Crystal; Space group; System; Functional; Remark; Result; experimental value
HSi(NMe2)3 (T = 140 °C); -; -; B3LYP-D3(BJ); -; "E_TS on oxide 0.24 eV; ΔE_r on the oxide surface -0.83 eV"; -
SrBe3O4; P-62c; -; r2SCAN meta-GGA; -; formation energy from the elements -2.99 eV per atom; -
cesium sodium barium hydride CsNa2BaH5; No. 5; element: H, temperature: 600, vacancies: 2; PET-MAD corrected by r2SCAN, by classical dynamics; -; "log₁₀ D_tr of H (or upper bound) at 600 K for a vacancy fraction of 2% on its sublattice (classical MD, DFT-corrected potential) -4.93 cm²/s; log σ_ion (or upper bound) for H at T = 600 K and 2% H-site vacancy concentration 0.27 log₁₀ of S/cm; Arrhenius activation energy of hydrogen diffusivity with 2% of hydrogen sites unoccupied from MD simulations using a DFT-corrected machine-learning potential 0.26 eV"; -
cadmium(II) chloride; No. 166; -; DD-RSH-CAM with spin-orbit coupling; -; calculated electronic band gap 6.58 eV; band gap 6.4 eV (single crystal, near-normal-incidence reflectance)
CsYZr3N5; P63mc; -; the learned potential PET-MAD, at its own relaxed structure and not DFT's; -; "equilibrium volume predicted by a machine-learned interatomic potential 14.75 Å^3/atom; formation energy from a machine learning potential at its own optimized geometries -1.647 eV per atom; ML-potential decomposition energy (negative if stable, all structures relaxed with the same potential) 42 meV/atom"; -
Si: silicon with 2 B added and 4 Si removed, in charge state −1, structure 1ff779; -; -; our DFT code (PBEsol); -; energy difference ΔE with respect to the starting configuration -3.19 eV; -
Sn in Al27Ga21N48 at −1.5% strain; -; -; HSE (32% exact exchange); -; energy relative to the unstrained binaries 39 meV per cation; -
PdPt3S4; P42/m; (101) surface; r2SCAN+rVV10; -; surface energy 1.41 J/m²; -
lithium neptunium oxide Li5NpO6; No. 12; -; r2SCAN+rVV10; -; net magnetic moment μ 0.00 μ_B/atom; -
silicon containing 7×10¹³ boron atoms/cm³ and strained by +0.48%; -; -; VASP (PBEsol); the next with an even envelope; next-level splitting 25.6 meV; -
lanthanum bismuthide; No. 225; -; r2SCAN+rVV10; -; formation energy from the elements -1.30 eV per atom; formation enthalpy -53 kcal/mol, or -1.15 eV/atom (NaCl type)
scandium indium fluoride ScInF6; No. 13; (0 0 1)-oriented surface, against: InP; r2SCAN+rVV10; -; "ionisation energy I at the semilocal level 9.69 eV; depth of the conduction band minimum below the vacuum level in semilocal DFT 3.28 eV"; -
Hg in Al12Ga21In3N36; -; -; VASP (HSE06 on PBE+U geometries); -; "temperature of the DLTS peak 474 K; photoluminescence energy 2.25 eV; radiative electron capture coefficient 0.255 10⁻¹³ cm³/s"; -
Mg2(terephthalate)(terephthalate)(tetrazine); -; -; r2SCAN-D4; -; "CF4 binding strength 21.4 kJ/mol; CHF3 binding strength 39.6 kJ/mol; maximum cavity diameter 9.15 Å; maximum diameter of a sphere that can diffuse through 7.1 Å"; -
lithium nickel oxide Li2Ni2O3; No. 166; -; r2SCAN meta-GGA; -; "theoretical density 5.03 g/cm3; E_hull (compound itself excluded from the hull) 29 meV/atom; cohesive energy (E_coh) 4.50 eV per atom"; -
cesium beryllium scandium telluride CsBeScTe3; No. 63; -; r2SCAN meta-GGA; -; "theoretical density 4.74 g/cm3; E_hull (compound itself excluded from the hull) -18 meV/atom; cohesive energy (E_coh) 3.71 eV per atom"; -
potassium sodium aluminum oxide K2NaAlO3; No. 67; -; r2SCAN meta-GGA; -; atomic volume 15.2 Å^3/atom; -
TiNbS4; C2/m; -; r2SCAN+rVV10; -; calculated electronic band gap 0.00 eV; -
H2O14Pb3W3Zn; No. 166; -; r2SCAN meta-GGA; -; formation energy from the elements -1.83 eV per atom; -
lutetium yttrium vanadium oxide LuYV2O8; No. 119; -; r2SCAN meta-GGA; -; "theoretical density 5.25 g/cm3; cohesive energy (E_coh) 6.65 eV per atom"; -
intermetallic Ca2Ru2Al; No. 71; -; r2SCAN meta-GGA; -; formation energy from the elements -0.20 eV per atom; -
GaAs (dopant: Be, doping density: 10^17.5/cm³, growth: 550 °C at anion share 0.8); -; -; VASP (PBEsol with hybrid band edges); in holes, at the solubility limit; base-10 logarithm of the doping limit per cm³ 19.51; -
C15 Ir2La; -; (1 1 1)-oriented surface, same orientation, cut at a different position; r2SCAN meta-GGA; -; surface energy 1.78 J/m²; -
F12O3Sb2Sn2; No. 167; -; HSE06+D3; -; formation energy from the elements -2.11 eV per atom; -
SiC: 4H-SiC with 2 N and 1 O added, and 1 C and 1 Si removed, in charge state −1, structure fff7bb; -; -; our DFT code (PBEsol); -; energy difference ΔE with respect to the starting configuration -4.20 eV; -
intermetallic YbGa5; No. 139; (1 1 4)-oriented surface; r2SCAN+rVV10; -; surface energy 0.85 J/m²; -
Ba3P4Rb6S16; No. 111; site: Ba1; a calculation of Eu²⁺'s light (r2SCAN+U ΔSCF and a learned potential's force constants); -; emission linewidth of Eu²⁺ at T = 300 K 324 meV; -
tetragonal calcium titanium oxide; -; -; rev-vdW-DF2; -; calculated electronic band gap 2.35 eV; CaTiO3 (perovskite, Pnma): band gap 3.56 eV
Cu2Se3Si; No. 9; -; HSE06 hybrid DFT; -; calculated minimum direct band gap 1.05 eV; -
intermetallic CaScAg2; No. 225; -; DFT (PBE); -; formation energy from the elements -0.24 eV per atom; -
BBeCsN2; No. 9; -; r2SCAN+rVV10; -; atomic volume 14.2 Å^3/atom; -
intermetallic PtGa; No. 198; compare: structure; RPBE; -; "RPBE equilibrium volume 15.68 Å^3/atom; RPBE formation energy -0.614 eV per atom"; formation enthalpy -115 kJ/mol (give or take 0.024, by direct synthesis calorimetry)